compound  space group  case  method  remark  volume [A^3/atom]  experimental value
orthorhombic GeMgO₄Zn  Imma, No. 74  -  WC  -  10.5  -
PtNi3S6  R3  -  HSE06 hybrid DFT  -  15.3  -
tetragonal CaGe₃Ir  I4mm, No. 107  -  DFT-LDA  -  19.0  -
hR24-B₃W  R3̄m, No. 166  -  PET-MAD-S 1.6 (machine-learned potential)  -  9.2  -
orthorhombic AlGa₂In₂Sb₅  Imm2, No. 44  -  r2SCAN+D3(BJ)-ATM  -  31.0  -
rhombohedral La₃N₂  R3̄m, No. 166  -  rVV10  -  23.4  -
monoclinic O₂Ru₂S₄Sr  C2, No. 5  (001) biaxial strain, ε = +2%  r2SCAN+SOC  -  19.2  -
In2Ga2BAs5  I-4m2  +3% uniaxial strain along [110]  PET-OMAD-S (machine-learned potential)  -  22.9  -
trigonal Ga₂GeRh₂  P3̄m1, No. 164  -  vdW-DF3-opt2  -  15.7  -
Al5InAs6  P-31m  -1% uniaxial strain along [1-100]  DFT-LDA  -  18.5  -
monoclinic AgAl₂Co₂  Cm, No. 8  -  HISS  doubtful  14.5  -
tetragonal GeMnZn  I4/mmm, No. 139  -  HSE12s  doubtful  17.6  -
hexagonal ordered Si₀.₅Sn₀.₅  P6̄m2, No. 187  -  PET-OMAD-S (machine-learned potential)  -  26.8  -
rhombohedral Ge₅PbSn₂  R3m, No. 160  -  optB88-vdW  -  29.7  -
L10 CoPt  P4/mmm, No. 123  under uniaxial strain of -1.2% in the [110] direction  MACE-MPA-0 (machine-learned potential)  -  13.5  unstrained CoPt (P4/mmm): volume 13.34 Å³/atom (diffraction)
orthorhombic ClO₂Rb  Cmcm, No. 63  -  DFT (PBEsol)  -  19.8  -
half-Heusler GeIrNb  F4̄3m, No. 216  under uniaxial strain of +1.5% in the [111] direction  DFT (PBEsol)  -  17.7  unstrained GeIrNb (Pnma): volume 15.52 Å³/atom (diffraction)
beta-GaN  -  (110) biaxial strain, ε = -1%  PBEsol+D3(BJ)  -  11.5  unstrained GaN (P63mc): volume 11.52 Å³/atom (diffraction)
cubic AgCu₇P₄  P4̄3m, No. 215  -  HSE06 hybrid DFT  -  14.4  -
CsKAgSb  Ama2  -  PET-OMat-S+D3(BJ) (machine-learned potential)  -  37.4  -
hexagonal HgSnSr  P6₃mc, No. 186  under uniaxial strain of +2% in the [0001] direction  r2SCAN+SOC  -  29.5  -
monoclinic CsIn₂O₂Rb  Cm, No. 8  -  MACE-MPA-0 (machine-learned potential)  -  28.8  -
CoMoN2  P63mc  -  PET-OMat-S (machine-learned potential)  -  10.2  -
orthorhombic BiSe₂  Ibam, No. 72  -  vdW-DF3-opt1  -  27.8  -
Y2Ag3  I4/mmm  -  DFT (PBEsol)  -  21.6  -
ZnIn2SnN4  I-4  -  DFT (PBEsol)  -  14.4  -
tetragonal Cu₂Pt  I4/mmm, No. 139  -  DFT (PBEsol)  -  12.6  -
cubic BaNi₂O₆Sr  Fm3̄m, No. 225  -  DFT (PBEsol)  doubtful  11.2  -
zinc blende CGe  -  -  rev-vdW-DF2  -  12.4  -
monoclinic Ag₂LaSe₄Y  P2/m, No. 10  -  r2SCAN meta-GGA  -  25.2  -
hexagonal Fr₃STe  P6̄, No. 174  -  DFT (PBEsol)  -  46.5  -
Zr2PdNiCu2In2  P-4m2  -  r2SCAN meta-GGA  -  16.5  -